Ta5W5Mo2 [C2/m]; r²SCAN; unit-cell parameter a: 9.667 Å; b: 4.530 Å; cell parameter along the c axis: 9.632 Å
TiNb3CN3 [Pm-3m], S_{C}, sublattice concentration 1/4; r²SCAN; unit-cell parameter a: 4.447 Å; average distance from the impurity site to the 6 nearest atoms: 2.460 Å; per-atom volume change ΔV/V_0: 3.768 %
La2PtAuZn4 [Amm2], Cu_{Pt}, sublattice concentration 1/4; r²SCAN; unit-cell parameter a: 7.038 Å; b: 4.546 Å; cell parameter along the c axis: 10.04 Å; average distance from the impurity site to the 9 nearest atoms: 2.799 Å; per-atom volume change ΔV/V_0: -0.390 %
Cd3S2Se [Fdd2], Cl_{Se}, sublattice concentration 1/4; r²SCAN; unit-cell parameter a: 8.483 Å; b: 25.45 Å; cell parameter along the c axis: 11.95 Å; average distance from the impurity site to the 4 nearest atoms: 2.791 Å; per-atom volume change ΔV/V_0: 1.477 %
BaRhZn2 [R3m]; GGA-PBEsol; unit-cell parameter a: 4.362 Å; cell parameter along the c axis: 16.62 Å; ρ: 6.748 g cm⁻³; mean distance to the closest neighbouring atom: 2.685 Å; shortest interatomic distance: 2.522 Å
Pb3CdSnTe5 [Cm]; HSE; unit-cell parameter a: 7.836 Å; b: 4.525 Å; cell parameter along the c axis: 18.62 Å; ρ: 7.573 g cm⁻³; mean distance to the closest neighbouring atom: 3.172 Å; lattice parameter β (conventional cell): 98.07 °
ordered GeS0.5Se0.5 [Cm]; GGA-PBEsol; unit-cell parameter a: 6.651 Å; b: 3.840 Å; cell parameter along the c axis: 25.93 Å
Ti2GaC MAX phase, W_{Ti}, sublattice concentration 1/16; r²SCAN; unit-cell parameter a: 3.067 Å; cell parameter along the c axis: 13.29 Å; average distance from the impurity site to the 3 nearest atoms: 2.088 Å; per-atom volume change ΔV/V_0: -0.560 %
LaAg3In2 [P63/mmc]; r²SCAN; unit-cell parameter a: 4.816 Å; cell parameter along the c axis: 13.54 Å
Ti2MoGa2 [P4/mbm]; r²SCAN; unit-cell parameter a: 6.769 Å; cell parameter along the c axis: 3.416 Å; ρ: 7.025 g cm⁻³; mean distance to the closest neighbouring atom: 2.522 Å; shortest interatomic distance: 2.436 Å
Sr3AsSb [Pmmn], S_{As}, sublattice concentration 1/6; r²SCAN; unit-cell parameter a: 4.747 Å; b: 7.607 Å; cell parameter along the c axis: 9.811 Å; average distance from the impurity site to the 7 nearest atoms: 3.160 Å; per-atom volume change ΔV/V_0: -0.921 %
GaAl5P4As2 [Cm], Ge_{P} (site 4 of 4), sublattice concentration 1/12; r²SCAN; unit-cell parameter a: 14.57 Å; b: 3.917 Å; cell parameter along the c axis: 9.375 Å; average distance from the impurity site to the 4 nearest atoms: 2.436 Å; per-atom volume change ΔV/V_0: 0.879 %
CaAl2SiO6 [Cc], Ge_{Al} (4-fold site), sublattice concentration 1/8; HSE; unit-cell parameter a: 9.766 Å; b: 8.656 Å; cell parameter along the c axis: 5.265 Å; average distance from the impurity site to the 4 nearest atoms: 1.850 Å; per-atom volume change ΔV/V_0: 1.631 %
Mg2ZnBN3 [P63/mmc], As_{N} (5-fold site), doped with 16.7% arsenic; r²SCAN; unit-cell parameter a: 3.616 Å; cell parameter along the c axis: 17.25 Å; average distance from the impurity site to the 5 nearest atoms: 2.424 Å; per-atom volume change ΔV/V_0: 15.37 %
IrCo6Pt [Pmmm], Mn_{Co} (site 3 of 3), sublattice concentration 1/24; GGA-PBEsol; unit-cell parameter a: 2.592 Å; b: 5.204 Å; cell parameter along the c axis: 6.875 Å; average distance from the impurity site to the 12 nearest atoms: 2.494 Å; per-atom volume change ΔV/V_0: -0.113 %
Ni4Au3 [I4/mmm]; r²SCAN; unit-cell parameter a: 2.778 Å; cell parameter along the c axis: 24.66 Å; ρ: 14.41 g cm⁻³; mean distance to the closest neighbouring atom: 2.518 Å; shortest interatomic distance: 2.391 Å
ordered HfS1.6Se0.4 [P3m1], Cl_{Se} (site 1 of 2), sublattice concentration 1/6; r2SCAN+D3(BJ); unit-cell parameter a: 3.643 Å; cell parameter along the c axis: 29.75 Å; average distance from the impurity site to the 3 nearest atoms: 2.679 Å; per-atom volume change ΔV/V_0: -0.540 %
YbRh2Si2 [I4/mmm], Cu_{Rh}, sublattice concentration 1/10; r²SCAN; unit-cell parameter a: 4.034 Å; cell parameter along the c axis: 9.941 Å; average distance from the impurity site to the 4 nearest atoms: 2.392 Å; per-atom volume change ΔV/V_0: -0.395 %
SrCu2O3 [Cmmm]; r²SCAN; unit-cell parameter a: 3.931 Å; b: 11.47 Å; cell parameter along the c axis: 3.512 Å [lab value: a = 3.93 Å (290 K, powder X-ray diffraction, on the paper's own axes)]
NiGa5 [I4/mcm], Co_{Ni}, sublattice concentration 1/4; r²SCAN; unit-cell parameter a: 6.254 Å; cell parameter along the c axis: 9.604 Å; average distance from the impurity site to the 10 nearest atoms: 2.532 Å; per-atom volume change ΔV/V_0: -0.535 %
Ra2SrPtO6 [Fm-3m], Lu_{Ra}, sublattice concentration 1/8; r²SCAN; unit-cell parameter a: 8.583 Å; average distance from the impurity site to the 12 nearest atoms: 2.831 Å; per-atom volume change ΔV/V_0: -2.400 %
Sr2ZrTiO6 [C2/m], Rb_{Sr}, sublattice concentration 1/6; r²SCAN; unit-cell parameter a: 9.857 Å; b: 5.696 Å; cell parameter along the c axis: 5.709 Å; average distance from the impurity site to the 5 nearest atoms: 2.861 Å; per-atom volume change ΔV/V_0: 1.251 %
Ba3LaTi4O12 [P4/mmm], Cs_{Ba} (site 2 of 3), sublattice concentration 1/6; r²SCAN; unit-cell parameter a: 5.700 Å; cell parameter along the c axis: 7.912 Å; average distance from the impurity site to the 12 nearest atoms: 2.899 Å; per-atom volume change ΔV/V_0: 2.034 %
ordered Cd0.5Zn0.5Te [C2], Sb_{Te} (next to 2 Cd and 2 Zn), doped with 8.33% antimony; r²SCAN; unit-cell parameter a: 6.275 Å; b: 19.29 Å; cell parameter along the c axis: 6.279 Å; average distance from the impurity site to the 4 nearest atoms: 2.692 Å; per-atom volume change ΔV/V_0: -0.332 %